Calculated properties

Q: What does DFT (LDA) give for cubic intermetallic TiFe<sub>2</sub>Ga (Fm-3m, #225)?
A: The volume is 12 Å³/atom.
As measured, it has a volume of 12.54 Å³/atom (diffraction).

Q: What does DFT-HSE06 give for a sheet of Ag2MoBr6 (R-3) (1 layer)?
A: The ionisation energy is 6.9 eV.

Task: estimate the WC result for a (10-11)-oriented surface of rhombohedral intermetallic LaY<sub>4</sub>Al<sub>2</sub> (R-3m, #166) (film thickness 13.5 Å).
Answer: DOS near E<sub>F</sub> (about ±0.2 eV) 1.488 states/eV per atom

Task: estimate the MACE-MPA-0 (machine-learned potential) result for orthorhombic UWC<sub>2</sub> (uranium tungsten carbide) (Pnma, #62).
Answer: volume 13 Å³/atom